Task: estimate the HSE result for AuBi(110) in Fm-3m (film thickness 18.6 Å) (remark: doubtful).
Answer: electron work function 4.49 eV

Q: What does r2SCAN+rVV10 give for Sb substituting for W in W2MoReS8 in Imm2 (1 in 4) (remark: doubtful: the average over energy may be far from the value at the Fermi level itself, and can even change the other way)?
A: The D(E) averaged from about 0.4 eV below to about 0.4 eV above EF is 0.336 states/eV per atom.

Task: estimate the HSE12s result for a (100) film of Ta2WB2 (about 12 Å thick (on the ordered crystal's own axes), with Ti for the outermost Ta).
Answer: D(E) averaged from about 0.2 eV below to about 0.2 eV above EF 0.367 states/eV per atom

Q: What does r2SCAN+D3(BJ) give for a neutral Zn vacancy (site 4 of 4) in CdZn2S3 in Cm (36-atom cell, from the pure elements)?
A: The defect formation energy is 4.52 eV.

Task: estimate the mBJ result for BaSrPbS4 in P21/m (remark: doubtful).
Answer: conduction-band effective mass 1.24 mₑ

Task: estimate the HSE result for Ti replacing Mn in a sheet of MnAsSe4 (16.7% Ti doping).
Answer: net spin magnetic moment per cell 12.83 Bohr magnetons and maximum site-projected spin moment 3.367 Bohr magnetons

Task: estimate the r²SCAN result for ThIrBi(110) in F-43m (film thickness 4.8 Å).
Answer: calculated smallest valence-to-conduction band gap at the same k-point 0.407 eV

Q: What does SOGGA give for In3Ga2As2Sb3(11-20) in R3m (film thickness 4.4 Å) (remark: doubtful: it includes the strain energy of another functional's geometry)?
A: The E_surf is 0.43 J/m².

Q: What does LDA+U give for potassium manganese fluoride(001) in P21/m (film thickness 8.8 Å) (remark: not the ground state)?
A: The maximum site-projected spin moment is 4.657 Bohr magnetons.

Q: What does GGA-PBEsol give for CuCd2InSe4(010) in Cm (film thickness 6.3 Å)?
A: The CBM depth below vacuum is 4.36 eV.

Q: What does r²SCAN give for S replacing P (site 3 of 6) in In3Ga4P6As in Imm2 (sublattice concentration 1/12)?
A: The calculated largest eigenvalue gap in the neighborhood of the Fermi level is 1.030 eV and the calculated energy separation between the highest filled and lowest empty states is 0.000 eV.

Q: What does AM05 give for a neutral Ru vacancy in RuIr3 in P4/mmm (32-atom cell, Ir-rich) (remark: doubtful: it includes the strain energy of another functional's geometry)?
A: The defect formation energy is 2.76 eV.

Task: estimate the r²SCAN result for Cr3HfTi2N6 in P3m1.
Answer: D(E) averaged from about 0.4 eV below to about 0.4 eV above EF 0.277 states/eV per atom, spin polarization near EF -7.12 % and maximum site-projected spin moment 2.540 Bohr magnetons

Q: What does optB86b-vdW give for Au replacing Ni (site 1 of 2) in RuPtNi2Al4 in P4/mmm (sublattice concentration 1/8)?
A: The D(E) averaged from about 0.4 eV below to about 0.4 eV above EF is 0.390 states/eV per atom.

As measured, CsPbBr3 (orthorhombic, Pnma) has a density of 4.87 g/cm³ (300 K).
Task: estimate the HSE result for cesium lead bromide in Cmcm.
Answer: a-axis lattice constant 4.538 Å, unit-cell edge length b 15.28 Å, cell length c 11.51 Å, ρ 4.826 g/cm3, mean nearest-neighbour (NN) spacing 3.165 Å and shortest interatomic distance 3.020 Å

Task: estimate the rVV10 result for a 2D sheet of WSSe in Pmma (1 monolayer).
Answer: cleavage energy 0.46 J/m²

Q: What does r²SCAN give for LaAuAsH in P3m1 (remark: doubtful: it includes the strain energy of another functional's geometry)?
A: The formation enthalpy is -0.91 eV per atom.

Task: estimate the HSE result for BaSr2Zn4(100) in Immm (film thickness 11.0 Å) (remark: doubtful: it includes the strain energy of another functional's geometry).
Answer: E_surf 0.53 J/m²

In the lab, VMoO5 (P4/n) shows an ordered moment of 0.41 μB (for V, 2 K, neutron powder diffraction).
Task: estimate the LDA+U result for vanadyl molybdate in P4/n.
Answer: D(E) averaged from about 0.4 eV below to about 0.4 eV above EF 0.008 states/eV per atom and maximum site-projected spin moment 0.945 Bohr magnetons

Q: What does EAM (force field) give for Co4Pt6Ni2Cu3Au in P1?
A: The shear modulus (VRH average) is 53.49 GPa, the Young's modulus E in the Hill approximation is 147.2 GPa, the max. Γ phonon freq. (computed cell) is 273.3 1/cm, the mixing energy relative to Co2Pt3NiCu2 and Co2Pt3NiAu2 in the C2/m structure is -3.096 meV per atom, the νH is 0.376 and the longitudinal wave speed cL in a polycrystal is 4.154 km s⁻¹.

Q: What does WC give for BaIr2GaSn(100) in P4/nmm (film thickness 8.9 Å)?
A: The electron work function is 3.47 eV.

Q: What does HSEsol give for Mg substituting for Si in B20 NiSi in P213 (1 in 16)?
A: The D(E) averaged from about 0.4 eV below to about 0.4 eV above EF is 0.208 states/eV per atom.

Task: estimate the GGA-PBEsol result for Ge replacing Al in CaAlB3O7 in Cmme (sublattice concentration 1/4).
Answer: net spin magnetic moment per cell 1 Bohr magnetons and maximum site-projected spin moment 0.259 Bohr magnetons

When AgCNS (C2/c) is measured, the band gap is 3.4 eV (powder, nanostructure, diffuse reflectance).
Task: estimate the rMS-RPBEl result for AgCNS in C2/c.
Answer: calculated largest eigenvalue gap in the neighborhood of the Fermi level 2.518 eV and calculated energy separation between the highest filled and lowest empty states 2.518 eV

Q: What does HSE give for a neutral As vacancy defect in a sheet of arsenic telluride (supercell of 35 atoms, under arsenic-rich conditions) (remark: doubtful: it includes the strain energy of another functional's geometry)?
A: The defect formation energy is 1.33 eV.

Task: estimate the GGA-PBEsol result for a neutral Cl vacancy in TlCdSbCl6 in P312 (27-atom cell).
Answer: net spin magnetic moment per cell 0.999 Bohr magnetons and maximum site-projected spin moment 0.338 Bohr magnetons

Task: estimate the CHGNet 0.3.0 (machine-learned potential) result for Pb6SnPTe6 in P1 (distant pair).
Answer: pair binding energy (negative = bound) 0.004 eV

Task: estimate the GGA-PBEsol result for La5Ir2Zn5 in C2/m.
Answer: Debye temperature from elastic constants 147.1 K

Q: What does r²SCAN give for Mn replacing vanadium (site 1 of 3) in Ti5V3Al2N6 in P3m1 (16.7% Mn doping) (remark: doubtful)?
A: The spin polarization near EF is 9.01 %, the net spin magnetic moment per cell is 4.362 Bohr magnetons and the maximum site-projected spin moment is 3.833 Bohr magnetons.

Task: estimate the LDA result for Ni replacing Ga (6-fold site) in beta-gallium oxide (25% Ni doping) (remark: doubtful: the cells may differ in a second way, such as a distortion that only some of them made, so their differences needn't come from the stated change).
Answer: calculated energy separation between the highest filled and lowest empty states 0.000 eV

Task: estimate the GGA-PBEsol result for silver astatide(110) in F-43m (film thickness 11.7 Å).
Answer: E_surf 0.08 J/m²

Q: What does PBEsol+DMFT give for Ni2SnTe2 in P63/mmc?
A: The largest persistent d-electron local moment in the paramagnet is 0.066 Bohr magnetons, the max. d-shell μ_inst is 0.978 Bohr magnetons and the mass enhancement m*/m is 1.190.